How well do first-principles methods describe Rb2CO3 (Pnma)?

Volume. Calculations give 17.19 Å³/atom with r2SCAN+rVV10 and 17.75 Å³/atom with r2SCAN. Measurements give 19.13 Å³/atom (diffraction).